{"compound": "Co1 Ni3 Pt8", "space_group": "Pm-3m, #221", "method": "DFT-PBE", "magnetic moment [μB/atom]": 0.70}
{"compound": "Mn1 S1", "space_group": "R-3m, #166", "system": "-1.6% biaxial strain in the (0001) plane", "method": "DFT-PBE", "magnetic moment [μB/atom]": 0.00}
{"compound": "La4 Ni1 O8 Pd1", "space_group": "C2/m, #12", "method": "DFT-PBE", "remark": "not the ground state", "magnetic moment [μB/atom]": 0.11}
{"compound": "SrCaRu2O6", "space_group": "I-42m", "system": "+3% uniaxial strain along [100]", "method": "DFT-PBE", "magnetic moment [μB/atom]": 0.38}
{"compound": "L12 Fe3Pt", "method": "DFT-r2SCAN", "magnetic moment [μB/atom]": 2.36, "experimental value": "saturation moment per atom 2.2 μB (Cu3Au (L1_2) type, ordered, extrapolated to 0 K, magnetization)"}
{"compound": "As1 Mn1 Pt1", "space_group": "F-43m, #216", "system": "spins alternating (001) planes", "method": "DFT-PBE", "magnetic moment [μB/atom]": 0.00}
{"compound": "C4 Eu2 Fe1", "space_group": "Ibam, #72", "method": "PBE+U", "magnetic moment [μB/atom]": 1.82}
{"compound": "Co1 V4 Zr9", "space_group": "P6_3/mmc, #194", "method": "DFT-PBE", "magnetic moment [μB/atom]": 0.00}
{"compound": "Mn1 Na1 O2", "space_group": "C2/m, #12", "system": "on the lattice of NaNiO2", "method": "DFT-r2SCAN", "magnetic moment [μB/atom]": 1.00}
{"compound": "O4 Ru1 Ti1", "space_group": "P2_1/c, #14", "system": "+1.12% shear strain between [001] and [010]", "method": "DFT-PBEsol", "magnetic moment [μB/atom]": 0.07}
{"compound": "Br2 Fe1", "space_group": "P4_2/mnm, #136", "method": "PBE+U", "remark": "not the ground state", "magnetic moment [μB/atom]": 1.33, "experimental value": "Br2 Fe1 (P-3m1): saturation moment per atom 1.416 μB (in a saturating field, 4.2 K, magnetization above the metamagnetic transition at 3.15 T)"}
{"compound": "BaMnSb2", "space_group": "I4/mmm", "system": "-1% biaxial strain in the (001) plane", "method": "DFT-HSE06", "magnetic moment [μB/atom]": 0.00}
{"compound": "Br6 Sc1 V1", "space_group": "P-31m, #162", "method": "DFT-PBE", "magnetic moment [μB/atom]": 0.25}
{"compound": "Co8 Nb2 Ta1 Ti1", "space_group": "P3m1, #156", "method": "DFT-PBEsol", "remark": "doubtful", "magnetic moment [μB/atom]": 0.26}
{"compound": "CuCr2O4", "space_group": "Fd-3m", "method": "DFT-HSE06", "magnetic moment [μB/atom]": 0.71, "experimental value": "CuCr2O4 (tetragonally distorted normal spinel, I41/amd): saturation moment per atom 0.071 μB"}
{"compound": "Mn1 Te2 Zn1", "space_group": "Cm, #8", "system": "+1.5% biaxial strain in the (010) plane, other dimensions held", "method": "rev-vdW-DF2+U", "magnetic moment [μB/atom]": 0.00}